tetragonal BiCuOSe in P4/nmm, tetragonal
functional: HSE06 hybrid DFT
theoretical bandgap: 1.15 eV
experimental value: band gap 0.8 eV (tetragonal ZrCuSiAs type, powder, 300 K, UV-Vis diffuse reflectance)

triclinic (P4NH3S4)(NH3) in P1, triclinic
functional: r²SCAN+D4
magnetization M: 0.00 μ_B/atom